Computed values

Within r²SCAN, PtP3 (Im-3) is found to have a D$_{calc}$ of 7.08 g cm⁻³, an energy above the convex hull of competing phases of 154 meV per atom, an atomization energy per atom of 4.40 eV per atom and an electronic density of states at the Fermi level N(E$_F$) of 0.46 per eV per atom. Ca$_5$ZnO$_6$ (C2/m) was studied in r2SCANh, where its formation energy equals -2.90 eV per atom. Within r²SCAN, AgCr$_2$Te$_4$(2 1 0) (Fd-3m) is found to have a surface energy σ of 0.56 J/m^2. Au$_3$Ta$_7$O$_{19}$ (P6$_3$/m) was studied in HSE06, where its computed energy gap equals 2.19 eV. ordered Ge$_{0.5}$Si$_{0.5}$O$_2$(01-12) (P3$_1$21) was studied in r²SCAN, where its surface energy σ equals 1.02 J/m^2. Within G0W0 from r2SCAN, SrSi$_2$ (P-3m1) is found to have a τ$_e$ at 2 eV (G₀W₀) of 7.8 fs, a G0W0 electron inelastic scattering length at 2 eV of 4.8 nm, a G0W0 electron inelastic scattering length at 5 eV of 1.8 nm, a G0W0 hole lifetime at 2 eV of 5.7 fs and a hole λ$_{inel}$ (2 eV, G₀W₀) of 3.0 nm. Within r²SCAN, Y$_2$S$_3$ (R-3c) is found to have a volume per atom of 25.4 A^3/atom. Experimentally, Y2S3 (P21/m) has a volume of 23.57 Å³/atom (293 K, diffraction). Within HSE06, KSi (I4$_1$/acd) is found to have a computed minimum direct energy gap of 1.96 eV. Within r²SCAN, kesterite Ag2ZnGeS4 (I-4) is found to have a formation energy of -0.48 eV per atom. Measurements on Ag2ZnGeS4 (phase not stated) find a formation enthalpy of -448.9 kJ/mol (298.15 K, from equilibrium with GeS, Ge and ZnS, extrapolated from about 500 K, EMF of galvanic cells). ZnIn$_2$Se$_4$ (I-4) was studied in r2SCAN+rVV10, where its phonon thermal conductivity κ$_{ph}$ in the direction where it is highest, from the Boltzmann equation with r2SCAN at room temperature equals 5.14 W/m·K. Within r²SCAN, spinel CuCr$_2$Se$_4$ is found to have a formation energy of -0.71 eV per atom. ScTaOs2 (Fm-3m) was studied in r²SCAN, where its bulk elastic modulus equals 249 GPa. moissanite-6H (SiC) was studied in r²SCAN, where its lattice contribution to the thermal conductivity along a at room temperature (Boltzmann transport, r2SCAN functional) equals 420.91 W/m·K, its component of the lattice thermal conductivity tensor along b at room temperature (DFT-r2SCAN, BTE) equals 420.91 W/m·K, its κ$_{ph}$ ∥ c (300 K, BTE, r2SCAN) equals 267.52 W/m·K, its κ-weighted median phonon MFP (r2SCAN, BTE, 300 K) equals 642.2 nm, its average LTC at room temperature excluding isotope scattering, from r2SCAN Boltzmann transport calculations equals 417.24 W/m·K and its four-phonon scattering fraction for heat-carrying modes at room temperature from the Boltzmann transport equation with r2SCAN equals 1.1 %. In experiments on it, the thermal conductivity is 4.9 W/(cm K) (6H, single crystal, in the basal plane, 300 K, n-type, N impurity 1e17 per cm3, longitudinal heat flow) and the thermal conductivity is 273 W/(m K) (6H, single crystal, along c, 300 K, semi-insulating). Within Boltzmann equation in r2SCAN, with Cs's mass set to 39.1, Cs$_4$IrO$_4$ (C2/m) (temperature: 300, mass of: Cs, mass: 39.1) (remark: without scattering by spins) is found to have a κ$_L$ along b at room temperature (r2SCAN, phonon BTE, modified mass for one element) of 1.52 W/m·K and a lattice thermal conductivity along the c axis at room temperature (BTE, r2SCAN, one element's mass modified) of 1.14 W/m·K. Within AMSET without the carriers' screening of phonons (r2SCAN's bands fitted to HSE06's, with spin-orbit coupling), monticellite (CaMgSiO$_4$) is found to have an AMSET-calculated electron mobility μ$_e$ at 600 K of 12 cm² V⁻¹ s⁻¹, a maximum n-type power factor at 600 K (AMSET) of 1.4 μW/(cm K²), a Seebeck coefficient calculated with AMSET at 600 K and an electron concentration of 10¹⁹ cm⁻³ of -253 uV/K, a peak n-type ZT at 600 K with an assumed lattice thermal conductivity of 0.08, an electron mobility μ$_e$ at 600 K along the second-highest-mobility axis (AMSET) of 13 cm² V⁻¹ s⁻¹ and a polar optical phonon scattering rate of electrons in the pure crystal at 600 K of 291.6 per ps. chalcopyrite AgAlSe$_2$ was studied in r²SCAN, where its lattice contribution to the thermal conductivity along a at room temperature (Boltzmann transport, r2SCAN functional) equals 0.92 W/m·K, its component of the lattice thermal conductivity tensor along b at room temperature (DFT-r2SCAN, BTE) equals 0.92 W/m·K, its κ$_{ph}$ ∥ c (300 K, BTE, r2SCAN) equals 0.72 W/m·K, its κ-weighted median phonon MFP (r2SCAN, BTE, 300 K) equals 10.2 nm, its average LTC at room temperature excluding isotope scattering, from r2SCAN Boltzmann transport calculations equals 0.86 W/m·K and its four-phonon scattering fraction for heat-carrying modes at room temperature from the Boltzmann transport equation with r2SCAN equals 35.0 %. Within r²SCAN, BaPd$_2$Sn (Pmmn) is found to have a width of the hyperbolic energy window of 1.37 eV, a C* of 17, a CIELAB lightness of 77.9, an a* value of 1, a CIELAB yellow-blue coordinate b* of 17 and a minimum principal-axis plasma energy ħω_p,min of 0.84 eV. Within r²SCAN, FeCo$_2$B (Pnma) is found to have a D$_{calc}$ of 8.05 g cm⁻³, an energy above the convex hull of competing phases of 74 meV per atom, an atomization energy per atom of 5.26 eV per atom and an electronic density of states at the Fermi level N(E$_F$) of 0.59 per eV per atom. RuMo$_2$Se$_4$ (P1) was studied in HSE06, where its computed minimum direct energy gap equals 0.89 eV. In the lab, RuMo2Se4 (Chevrel phase, R-3) shows a band gap of 1.3 eV. CaMgGeO$_4$ olivine(1 0 0) was studied in r²SCAN, where its surface energy σ equals 1.11 J/m^2. Within r²SCAN, BaSr$_2$OsO$_6$(O$_2$) (P2/m) is found to have a volume per atom of 13.8 A^3/atom. Within r2SCAN, with independent particles, TiFePd$_6$ (P4/mmm) is found to have a k$_{film}$(365 nm) of 3.82 and a film refractive index at 365 nm of 1.97. The (10-11) surface of ZnScGaO4 (R3m) was studied in r2SCAN+rVV10, where its surface energy σ equals 1.39 J/m^2. ScHf$_5$ (P-62m) was studied in the Boltzmann equation for a metal (r2SCAN, scaled by Ziman's formula, with PBEsol's spin-orbit correction), where its phonon-limited electrical resistivity at 77 K from the Ziman formula equals 7.29 μΩ·cm.